Pb4BiO4(PO4) (P-1): theory against experiment

Volume: calculated: HSE06+D3 16.26 Å³/atom; r2SCAN+rVV10 16.55 Å³/atom | expt.: 16.56 Å³/atom (diffraction)